Computed values

PBEsol+SOC run on MgMnSi [P4/nmm] finished: magnetization M = 0.60 μ_B/atom
PBEsol+SOC run on CrMn₂Ga [Fm3̄m] (remark: doubtful: the result may owe much to the strain of another method's geometry) finished: magnetization M = 0.96 μ_B/atom
r²SCAN+rVV10 run on D019 WCo₃ [P6₃/mmc], +3% biaxial strain in the (10-10) plane, other dimensions held finished: magnetization M = 0.50 μ_B/atom
MGGAC run on Co₅Ir [C2/m] finished: magnetization M = 1.69 μ_B/atom
DFT (PBEsol) run on CoFe₂Cu₂ [P2/m] finished: magnetization M = 1.34 μ_B/atom
r2SCAN meta-GGA run on Fe₅Ni [P4/mmm], -3% uniaxial strain along [001] (remark: not the ground state) finished: magnetization M = 2.43 μ_B/atom
DFT-LDA run on cerium oxytelluride [P3̄m1] finished: magnetization M = 0.38 μ_B/atom
DFT-LDA run on Fe2O5 [C2/m] (remark: not the ground state) finished: magnetization M = 0.20 μ_B/atom
optPBE-vdW run on WHfMoO₆ [P1] (remark: not the ground state) finished: magnetization M = 0.22 μ_B/atom
optB88-vdW run on MnRh₂Al₃ [P4/mmm] finished: magnetization M = 0.36 μ_B/atom
DFT-LDA run on CeSH [P6₃/mmc] finished: magnetization M = 0.30 μ_B/atom
DFT-LDA run on 2H-vanadium(IV) telluride [P6₃/mmc] finished: magnetization M = 0.24 μ_B/atom
DFT-LDA run on Ni₂CuIn [P4/mmm], on the lattice of Pd2CuIn finished: magnetization M = 0.00 μ_B/atom
r2SCAN meta-GGA run on FePt₂Cu [P4/mmm] finished: magnetization M = 0.95 μ_B/atom
DFT (PBEsol) run on VFe [P2₁/m] (remark: not the ground state) finished: magnetization M = 0.51 μ_B/atom; vs observed: VFe (Pm-3m): saturation moment per atom 0.41 μB (saturation magnetisation)
r2SCAN meta-GGA run on TbOF [P4/nmm] finished: magnetization M = 2.00 μ_B/atom
r²SCAN+SOC run on Co₂FeGa [P4/mmm] finished: magnetization M = 1.28 μ_B/atom; vs observed: Co2FeGa (Fm-3m): saturation moment per atom 1.3 μB (low temperature compared to Tc, SQUID magnetometry)
DFT (PBEsol) run on TiOsCoGa [F4̄3m], on the lattice of TiFeCoGa finished: magnetization M = 0.00 μ_B/atom
r2SCAN meta-GGA run on Ti₃PdAg₂ [P4/mmm] finished: magnetization M = 0.51 μ_B/atom
PBEsol+SOC run on MnCoAl [P4/nmm] finished: magnetization M = 0.51 μ_B/atom
mBEEF run on Ta₅Fe [P4/mmm], +2.4% biaxial strain in the (100) plane finished: magnetization M = 0.11 μ_B/atom
rev-vdW-DF2+SOC run on La₂Co₂O₃S₂ [I4/mmm] (remark: not the ground state) finished: magnetization M = 0.62 μ_B/atom
PBEsol+SOC run on BaSr₂FeO₅ [Immm] (remark: doubtful: the k-mesh, or the interpolation on it, may be too coarse) finished: magnetization M = 0.31 μ_B/atom
DFT (PBEsol) run on LaEuPo₂ [P4/mmm] finished: magnetization M = 1.75 μ_B/atom
LDA+U run on RbCrF₆ [R3̄], -3.6% biaxial strain in the (0001) plane finished: magnetization M = 0.12 μ_B/atom
OFR2 run on TiAgSn [F4̄3m], on the lattice of ScAgSn finished: magnetization M = 0.30 μ_B/atom
DFT (PBEsol) run on Co₄Pd [C2/m] finished: magnetization M = 1.41 μ_B/atom
PBEsol+SOC run on TaTiNi₂Ge₄ [P4mm], at 10 GPa finished: magnetization M = 0.06 μ_B/atom
HSE06 hybrid DFT run on Sc₄HfZrCo₆ [I4/mmm] finished: magnetization M = 0.21 μ_B/atom
TM run on MnAu₃S₄ [I4̄2m] finished: magnetization M = 0.26 μ_B/atom
DFT (PBEsol) run on Cs2CoCl5F [I4mm] finished: magnetization M = 0.11 μ_B/atom
DFT (PBEsol) run on BaNiO3 [Pm-3m] (remark: doubtful) finished: magnetization M = 0.23 μ_B/atom